| Compound | Symmetry | System | Method | Remark | Volume [Å³ per atom] | measured |
|---|---|---|---|---|---|---|
| B2 MgAu | Pm-3m, no. 221 | pressure: 5 GPa | AM05 | - | 16.5 | MgAu (Pm-3m) at ambient pressure: volume = 17.31 Å³/atom (diffraction) |
| delafossite AgTaN2 | - | (0001) biaxial strain, ε = +1% | MACE-MPA-0 (machine-learned potential) | - | 14.0 | - |
| orthorhombic SiO2 (silicon(IV) oxide) | Pna21, no. 33 | uniaxial strain ∥ [010]: +3.6% | non-SCC DFTB (tight binding) | - | 14.5 | unstrained SiO2 (P3221): volume = 12.54 Å³/atom (diffraction) |
| orthorhombic LiC | Immm, no. 71 | (001) biaxial strain, ε = +1% | DFT-PBE | - | 12.0 | unstrained LiC (Immm): volume = 11.99 Å³/atom (diffraction) |
| Sc2B3N5 | R3m | - | DFT-PBEsol | - | 8.8 | - |
| rhombohedral Al2PAs | R3m, no. 160 | - | DFT (r2SCAN) | - | 21.7 | - |
| tetragonal Ru8CuAl7 | I4/mmm, no. 139 | (001) biaxial strain, ε = +1.5% | PET-OMat-S (machine-learned potential) | - | 13.7 | - |
| elemental silicon-III | - | - | DFT (r2SCAN) | - | 18.3 | volume = 18.26 Å³/atom (diffraction) |
| cubic KNaO | F-43m, no. 216 | pressure: 15 GPa | DFT-PBE | - | 14.7 | - |
| tetragonal FePtNi6 | P4/mmm, no. 123 | (110) biaxial strain, ε = +0.5% | SevenNet-l3i5 (machine-learned potential) | - | 11.5 | - |
| cubic B4SbP3 | P-43m, no. 215 | - | DFT-PBE | - | 13.2 | - |
| CuInF4 | R-3m | - | DFT-PBE | - | 12.9 | - |
| rhombohedral BiAlO3 | R3c | - | DFT (r2SCAN) | - | 11.1 | - |
| orthorhombic PtSn4 | Ccce, no. 68 | (001) biaxial strain, ε = -0.75% | DFT (LDA) | - | 22.7 | unstrained PtSn4 (Ccce): volume = 23.39 Å³/atom (diffraction) |
| rhombohedral CaFe4O8 | R-3m, no. 166 | - | PET-OMat-S (machine-learned potential) | - | 12.1 | - |
| cubic AlPb2PS6 | Fm-3m, no. 225 | - | PET-MAD-S 1.6 (machine-learned potential) | - | 20.2 | - |
| cubic Hf3TiO8 | P-43m, no. 215 | - | SevenNet-l3i5 (machine-learned potential) | - | 10.9 | - |
| monoclinic TiGe2O6 | C2, no. 5 | uniaxial strain ∥ [001]: -1.5% | DFT-PBEsol | - | 15.1 | - |
| Pb2HfRuO6 | P4/mmm | - | MACE-MPA-0 (machine-learned potential) | - | 13.7 | - |
| orthorhombic TaSi4C5 | Imm2, no. 44 | - | DFT-PBEsol | - | 11.0 | - |
| CdSnS2 | P4mm | - | rev-vdW-DF2 | - | 24.4 | - |
| rhombohedral Ti4C3 | R-3m, no. 166 | (10-10) biaxial strain, ε = +3% | GFN1-xTB (tight binding) | doubtful: it relaxed to a cell whose proportions differ from the given one's by over 8% | 12.6 | - |
| orthorhombic Mg2Zn3O5 | Imm2, no. 44 | - | DFT (r2SCAN) | - | 11.8 | - |
| rhombohedral CrFeCo4Ge2 | R-3m, no. 166 | (0001) biaxial strain, ε = +1% | PET-OMat-S (machine-learned potential) | - | 12.0 | - |
| rhombohedral BiFeO3 (bismuth iron oxide) | R3m, no. 160 | pressure: 4 GPa | PET-OMat-S (machine-learned potential) | - | 12.9 | BiFeO3 (R3c) at ambient pressure: volume = 12.40 Å³/atom (10 K, diffraction) |
| γ-TiCu | P4/nmm | -0.75% uniaxial strain along [110] | PET-OMat-S (machine-learned potential) | - | 14.3 | unstrained TiCu (P4/nmm): volume = 14.22 Å³/atom (diffraction) |
| zinc-blende FeN | F-43m | - | MACE-MPA-0 (machine-learned potential) | - | 9.7 | volume = 9.99 Å³/atom (diffraction) |
| trigonal CoPtCu | P3m1, no. 156 | - | DFT-PBE | - | 13.2 | - |
| CdZnW2O8 | P2 | +1.6% biaxial strain in the (100) plane | PET-MAD-S 1.6 (machine-learned potential) | - | 11.9 | - |
| Ni3Zn3GaSb | Amm2 | - | DFT-PBEsol | - | 13.5 | - |
| trigonal Ga3Al5As8 | P3m1, no. 156 | - | DFT (LDA) | - | 22.3 | - |
| tetragonal BiO2 (dibismuth tetroxide) | I41/amd, no. 141 | - | DFT-PBEsol | - | 17.6 | BiO2 (P21/m): volume = 23.80 Å³/atom (298 K, diffraction) |